First-principles data

Hf1 O6 Sr2 Ti1 (I4/m) by PBE => mean electronic dielectric constant ε∞ 5.195, isotropically averaged refractive index n(λ → ∞) 2.279, double refraction (ne − no) 0.015
ordered In0.5Ga0.5Se (P4/mmm), Si_Ga, 25% Si by PBEsol => mean density of states in a window of roughly ±0.4 eV centred on EF 0.359 states/eV per atom
Cu1 Si2 Zr1 (P4/nmm) by PBE => mean density of states in a window of roughly ±0.2 eV centred on EF 0.407 states/eV per atom
Te2 W1 (Pmn2_1), Cl_Te (site 3 of 4), 1 in 16 by PBE+D3(BJ) => mean density of states in a window of roughly ±0.4 eV centred on EF 0.298 states/eV per atom
In1 La1 Pt1(10-10) (P-62m), 19.8 Å film by r2SCAN => average distance from each atom to its closest neighbor 2.917 Å, extent of the slab's atomic coordinates along the surface normal 18.44 Å, minimum distance between any two atoms 2.784 Å
Ni2In3 (P-3m1), (0001) surface, 10.7 Å film by r2SCAN+SOC => mean density of states in a window of roughly ±0.2 eV centred on EF 0.474 states/eV per atom
VCo2Sn (Fm-3m), (110) surface, 6.3 Å film by PBEsol => mean density of states in a window of roughly ±0.2 eV centred on EF 1.177 states/eV per atom, degree of spin polarisation around EF 27.07 %, max. atomic spin moment ms 0.551 Bohr magnetons
B2 Fe1 Ni1(010) (Pmn2_1), 15.3 Å film by PBEsol => mean density of states in a window of roughly ±0.2 eV centred on EF 0.594 states/eV per atom
Mg1 Rh1, (110) slab, about 11 Å thick, with Ir for the outermost Rh by PBEsol => theoretical electronic band gap 0.0 eV
Ga1 In2 N3 (P3m1), Pb_In (site 4 of 4), 1 in 12 by PBE (remark: doubtful: it includes the strain energy of another functional's geometry) => substitutional energy 1.9 eV
ordered Hf0.8Zr0.2N (I4/m), Cl_N (next to 5 Hf and 1 Zr), 6.67% Cl by r2SCAN => mean density of states in a window of roughly ±0.4 eV centred on EF 0.316 states/eV per atom
Ba2 O6 S1 Se1 (Pm) by r2SCAN (remark: doubtful: it includes the strain energy of another functional's geometry) => ΔH_mix relative to BaSO3 (P21/m) and BaSeO3 (P21/m) 0.577 meV per atom
Hf3 N8 Nb4 Zr1 (P-6m2), O_N (next to 3 Hf and 3 Nb), 1 in 16 by PBE => mean density of states in a window of roughly ±0.4 eV centred on EF 0.358 states/eV per atom
Al2 N5 Sc2 Y1 (Immm) by PET-MAD-S 1.6 (machine-learned potential) => cell volume per atom 11 A^3/atom
Ni by PBEsol => mean density of states in a window of roughly ±0.4 eV centred on EF 1.507 states/eV per atom, degree of spin polarisation around EF -66.76 %, max. atomic spin moment ms 0.644 Bohr magnetons; vs expt.: ordered moment 0.6 μB (for Ni, reduced to saturation at 0 K)
theta-TaN (P-6m2), (11-20) surface, 10.2 Å film by r2SCAN => work function φ 4.6 eV; vs expt.: TaN (phase not stated): work function 4.3 eV (film, approximate, gate metal)